Bi1 Mo1 S3 in P3, NM calculation / r²SCAN+rVV10 / volume: 23.4 Å³ per atom
Bi3 In1 Mn1 Sc1 in P3m1 / r²SCAN+rVV10 / volume: 27.1 Å³ per atom
Co2 Mn1 Mo1 in Cmcm / r²SCAN / volume: 12.7 Å³ per atom
Fe17 O32 Rb13 in I-4 / r²SCAN+U / volume: 16.8 Å³ per atom
C2 Mn1 V3 in Pc / r²SCAN / volume: 10.7 Å³ per atom
ordered Ta0.5Nb0.5Ir3 in P4/mmm / r²SCAN / volume: 14.8 Å³ per atom
Na1 P1 Sr1 in P4/nmm / BEEF-vdW / volume: 26.1 Å³ per atom
Cr2 Se6 Zn1 Zr1 in Cm / r²SCAN+rVV10 / volume: 22.2 Å³ per atom
C1 Mn1 Nb3 in P4/nmm / r²SCAN / volume: 14.7 Å³ per atom
Cr1 Ru6 V3 Zn2 in P-3m1 / r²SCAN / volume: 13.2 Å³ per atom
Ti6CuGa in Pmna / r²SCAN / volume: 15.7 Å³ per atom
Cu2 O3 Zr1 in Pnna / r²SCAN / volume: 12.0 Å³ per atom
Si7 Y4 in C2, NM calculation / r²SCAN / volume: 19.7 Å³ per atom
Au2 Si1 Ti1 in Pmmn / r²SCAN / volume: 16.3 Å³ per atom
GeV3OS4 in P2/m / r²SCAN+rVV10 / volume: 16.6 Å³ per atom
N5 Sc2 Ta1 Zr1 in Pbam / r²SCAN / volume: 11.6 Å³ per atom
hexagonal diamond tin in P6_3/mmc, NM calculation / r²SCAN / volume: 35.4 Å³ per atom [measured: Sn (I41/amd): volume = 27.05 Å³/atom (diffraction)]
B21 Ca3 F6 Li5 Rb1 in P4/mmm / r²SCAN+rVV10 / volume: 10.0 Å³ per atom
Mg3 P2 Se2 Sn1 in Pmmm / r²SCAN+rVV10 / volume: 26.6 Å³ per atom
Cr1 K2 Se3 in C2/c / r²SCAN+rVV10 / volume: 28.2 Å³ per atom
ZrMoO5 in C2/c / r²SCAN / volume: 16.5 Å³ per atom
TiTe3 (titanium tritelluride) in P2_1/m, NM calculation / r²SCAN+rVV10 / volume: 27.2 Å³ per atom
B2 Fe2 Th1 Y1 in P4mm / r²SCAN / volume: 16.6 Å³ per atom
Ag1 Hf1 O5 V1 in P-3, NM calculation / r²SCAN+U / volume: 16.4 Å³ per atom
H1 Ni3 Si1 in Pm-3m / r²SCAN / volume: 8.8 Å³ per atom
Ra2MoO4 in Pnma / r²SCAN+U / volume: 19.5 Å³ per atom
Al4Nb3O13F in P3 / r²SCAN / volume: 10.2 Å³ per atom
C2 Cl2 O1 Sc4 in P6_3mc / r²SCAN / volume: 16.3 Å³ per atom
TiO2 in P42/nnm / r²SCAN / volume: 16.6 Å³ per atom [measured: TiO2 (P42/mnm): volume = 10.41 Å³/atom (diffraction)]
marcasite cobalt disulfide / r²SCAN+rVV10 / volume: 14.2 Å³ per atom [measured: CoS2 (Pa-3): volume = 14.16 Å³/atom (295 K, diffraction)]
Ti10FeSb5 in I422 / r²SCAN / volume: 17.9 Å³ per atom
Co1 O3 Ru1 in C2/m / r²SCAN+U / volume: 11.6 Å³ per atom